urea (CH4N2O) [P-421m], at 2 GPa / r2SCAN+rVV10 / mean atomic volume 7.9 A^3/atom [experiment: CH4N2O (P-421m) at ambient pressure: volume = 9.11 Å³/atom (293 K, diffraction)]
Ru4NiAl5 [No. 12], [010] axis strained uniaxially by +1.5% / r2SCAN+rVV10 / mean atomic volume 13.0 A^3/atom
Cd2ZnS2Se [No. 44] / PET-MAD-S 1.6 (machine-learned potential) / mean atomic volume 24.4 A^3/atom
SrCaPd2O6 [Amm2] / r2SCAN meta-GGA / mean atomic volume 11.8 A^3/atom
ScAl3BN5 [No. 8] / PET-OMat-S (machine-learned potential) / mean atomic volume 10.3 A^3/atom
1T-Nb2CS2 [P-3m1], at 1 GPa / rev-vdW-DF2 / mean atomic volume 15.7 A^3/atom [experiment: Nb2CS2 (P-3m1) at ambient pressure: volume = 15.82 Å³/atom (diffraction)]
Sc3SiSe2 [No. 15] / MACE-MPA-0 (machine-learned potential) / mean atomic volume 20.5 A^3/atom
CuGaSi2O6 [No. 146] / BLYP / mean atomic volume 9.7 A^3/atom
PF3 [No. 40] / r2SCAN+D3(BJ) / mean atomic volume 16.3 A^3/atom
β-tridymite SiO2 [No. 194] / PBEsol+D3 / mean atomic volume 17.3 A^3/atom [experiment: volume = 15.23 Å³/atom (diffraction)]
Sr4NbSb3O14 [No. 8], biaxial ε∥ = -1%, (001) plane / SevenNet-l3i5 (machine-learned potential) / mean atomic volume 14.4 A^3/atom
Mo6SnGa [No. 123] / PET-MAD-S 1.6 (machine-learned potential) / mean atomic volume 15.9 A^3/atom